First-principles data

Formula & Space group & System & Theory & max. atomic spin moment ms [Bohr magnetons] & ΔE relative to the ferromagnetic (FM) start [meV per Ni atom] & measured \\
\hline
NiPt & R-3m & spins alternating (11-20) planes & DFT-PBE & 0.360 & 72.26 & Ni0.5Pt0.5 (alloy, Fm-3m): ordered moment = 0.28 μB (for Ni, magnetic diffuse neutron scattering) \\